First-principles data

Task: estimate the DFT (LDA) result for Al3P2As [Pmn21].
Answer: mean atomic volume 20.8 Å3/atom

Q: What does rVV10 give for SrLa₂O₄ [#12]?
A: The bulk elastic modulus is 51 GPa.

Task: estimate the DFT-PBEsol result for Zn₂GeSiSbP₃ [#1] (with the lattice vectors of Zn₂SnSiSbP₃) (remark: doubtful).
Answer: average high-frequency dielectric constant 14.60 and direction-averaged n(0) 3.821

Q: What does DFT-r2SCAN give for TaTe₄ [#124] (-0.8% [001] uniaxial strain)?
A: The lowest ω_opt(Γ) (< 0 if imaginary) is 53.73 cm^-1.

Task: estimate the DD-r²SCANH result for ZnCd₄S₂Se₃ [#160] (biaxial ε_∥ = -2%, (0001) plane).
Answer: computed minimum direct energy gap 1.912 eV

Q: What does N12-SX give for SrYIr₄ [#216]?
A: The computed band gap is 0.00 eV.

Q: What does PET-MAD-S 1.6 (machine-learned potential) give for AuCuIn₄ [#123] (+1% (110) biaxial strain, out-of-plane dimension fixed) (remark: without LO-TO splitting)?
A: The top zone-centre optical mode is 146 cm^-1.

Task: estimate the DFT-r2SCAN result for Zr3Te4Se2 [Cm].
Answer: DOS near E_F (about ±0.4 eV) 0.213 states/eV per atom

Task: estimate the DFT-r2SCAN result for Cr₇Ge [#200].
Answer: DOS near E_F (about ±0.2 eV) 0.762 states/eV per atom, isotropic shear modulus μ (Hill approximation) 116.8 GPa, polycrystalline Young's modulus (Hill) 304.5 GPa, C11 496.4 GPa, C12 138.7 GPa and C44 87.27 GPa

Q: What does DFT-PBEsol give for NiCu₂ [#139]?
A: The mean atomic volume is 10.9 Å3/atom.

Q: What does DFT-PBEsol give for Ag₂CdGeO₄ [#82]?
A: The computed band gap is 0.00 eV.

Task: estimate the DFT-r2SCAN result for SiGe₂ [#44].
Answer: crystallographic density D_x 4.402 g/cc, mean nearest-neighbor separation 2.408 Å, a-axis lattice constant 3.951 Å, lattice parameter b 11.85 Å, c-axis length 5.587 Å and average distance from the Si site to its 4 nearest neighbors 2.404 Å

Task: estimate the MACE-MPA-0 (machine-learned potential) result for TiMnCoSn [#216].
Answer: mean atomic volume 14.4 Å3/atom

Q: What does DFT-r2SCAN give for full-Heusler VRu₂Si (at a pressure of 7.5 GPa) (remark: not the ground state; without LO-TO splitting)?
A: The top zone-centre optical mode is 318 cm^-1.

Q: What does DFT (LDA) give for Ba₂GeSiN₄ [#82] (remark: doubtful: it includes the strain energy of another functional's geometry)?
A: The ΔE_f is -1.04 eV/atom.

Q: What does DFT-r2SCAN give for MnCo₄Ga₃ [#166] (biaxial ε_∥ = -3.6%, (0001) plane)?
A: The a-axis lattice constant is 3.889 Å, the c-axis length is 20.33 Å, the crystallographic density D_x is 9.350 g/cc, the mean nearest-neighbor separation is 2.386 Å, the shortest Mn–neighbor distance in the first coordination shell is 2.406 Å and the longest Mn–neighbour distance in the first coordination sphere is 2.550 Å.

Q: What does DFT-PBEsol give for ZrMnAu₄ [#12]?
A: The polycrystalline longitudinal sound velocity is 3.795 km/s, the transverse sound velocity v_t of the polycrystalline aggregate is 1.757 km/s and the θ_D from elastic constants is 227.9 K.

Q: What does HSE06+D3(BJ) give for Na₂PtI₆ [#148] (-3% [11-20] uniaxial strain) (remark: without LO-TO splitting)?
A: The top zone-centre optical mode is 191 cm^-1.

Q: What does B3PW91 give for SnSi₇ [#8] (biaxial ε_∥ = +0.8%, (001) plane)?
A: The computed minimum direct energy gap is 1.583 eV.

Q: What does DFT-PBEsol give for 2H-SiC (shear strain of +3% between the [1-100] and [11-20] directions)?
A: The static dielectric constant κ is 10.7.
As measured, unstrained SiC (cubic) has a static permittivity of 9.72 (298 K, from infrared).

Task: estimate the DFT-HSE06 result for NaTe [C2/m].
Answer: crystallographic density D_x 4.065 g/cc, mean nearest-neighbor separation 2.991 Å, a-axis lattice constant 6.619 Å, lattice parameter b 6.380 Å, c-axis length 6.501 Å and β (conventional cell) 116.3 degrees

Task: estimate the HSE06+BSE result for B1 MgO.
Answer: refractive index n at 589 nm with electron-hole interaction 1.853
In experiments on it, the refractive index is 1.73 (periclase, single crystal, visible).

Q: What does DFT-PBEsol give for InGaTe₂ [#123] (at a pressure of 3 GPa) (remark: doubtful)?
A: The mean Fermi speed is 8.168 10⁵ m/s.

Q: What does r²SCAN+rVV10+SOC give for Ir2PtAl4 [R-3m]?
A: The DOS near E_F (about ±0.2 eV) is 0.254 states/eV per atom.

Task: estimate the AM05 result for BaAuIn₅ [#123].
Answer: mean atomic volume 26.6 Å3/atom

Task: estimate the SG4 result for stannite Cu₂ZnGeSe₄.
Answer: mean atomic volume 21.4 Å3/atom
Experiment gives Cu2ZnGeSe4 (I-42m) a volume of 21.73 Å³/atom (diffraction).

Task: estimate the DFT-r2SCAN result for CV₂ [#164] (+2% [0001] uniaxial strain).
Answer: lowest ω_opt(Γ) (< 0 if imaginary) 213.8 cm^-1

Q: What does DFT (LDA) give for Mg₄STe₃ [#8] (biaxial ε_∥ = -2%, (001) plane)?
A: The strain energy E_s is 3.672 meV/atom and the average in-plane stress (tensile positive) is -0.989 GPa.

Task: estimate the DFT-r2SCAN result for AgNiP [#187].
Answer: ΔE_f -0.04 eV/atom

Q: What does DFT-r2SCAN give for Rb₂Te₅ [#12]?
A: The isotropic shear modulus μ (Hill approximation) is 7.91 GPa, the polycrystalline Young's modulus (Hill) is 20.25 GPa, the Poisson's ratio (Voigt–Reuss–Hill average) is 0.280, the polycrystalline longitudinal sound velocity is 2.331 km/s and the transverse sound velocity v_t of the polycrystalline aggregate is 1.290 km/s.

Task: estimate the HISS result for Zr₂Ti₂GeSi [#99].
Answer: mean atomic volume 17.7 Å3/atom

Q: What does DFT-PBEsol give for LiBSiO₄ [#82]?
A: The computed minimum direct energy gap is 7.009 eV.